Computed values

CaCoNiSi2 (I-4m2, #119), (100) slab, 5.8 Å thick
functional: r2SCAN+rVV10
calculated band gap: 0.0 eV

NbAl2W12 (I4/m, #87)
functional: r2SCAN+SOC
density of states within about 0.4 eV of the Fermi level: 0.457 states/eV per atom
energy of mixing from AlW4 and NbW4 in the I4/m structure: 13.87 meV/atom

Tl2MnBr4Cl2 (I4/mmm, #139)
functional: evGW@r2SCAN
calculated band gap: 2.5 eV

Sr3NBi (Pm-3m, #221), P_{N} center, 1/7 substitution
functional: r²SCAN
substitution energy: 0.0 eV

WRh2Al (P4/mmm), neutral Rh-on-Al antisite, 32-atom cell
functional: r²SCAN
mean outward shift of the defect site's first shell of neighbours: 0.008 Å
largest shift of a host atom: 0.110 Å

Y2CoIr2Rh (C2/m, #12)
functional: SOGGA11
density of states within about 0.4 eV of the Fermi level: 1.004 states/eV per atom
energy of mixing from Y2Ir3Rh and Y2Co3Rh in the R-3m structure: -39.98 meV/atom

Ti3Fe4Ga (P4/mmm), neutral Fe vacancy (8-fold site), 32-atom cell
functional: HSE
remark: doubtful: a label or description may not fit the structure that was computed
density of states within about 0.4 eV of the Fermi level: 0.189 states/eV per atom

Nb2Co2In (P4/mbm)
functional: r2SCAN+rVV10
density of states within about 0.2 eV of the Fermi level: 0.694 states/eV per atom

ε-InSe (P-6m2)
functional: r2SCAN0
calculated widest gap near the Fermi level: 2.100 eV
calculated gap between filled and empty levels: 2.100 eV
expt.: band gap 1.31 eV (4 K, near-band-edge photoluminescence peak)

K2 O6 Ru1 Sc1 (Fm-3m, cubic), Rb-for-K substitution, 1 out of 8
functional: DFT-LDA
density of states within about 0.4 eV of the Fermi level: 0.364 states/eV per atom

NbCoC2 (P4/mmm, #123)
functional: r²SCAN
transverse speed of sound in a polycrystal: 4.537 km/s
elastic Debye temperature: 699.2 K

Pb2SeTe (Pmn21), (100) surface, 11.1 Å film
functional: HSE
surface energy: 0.3 J/m²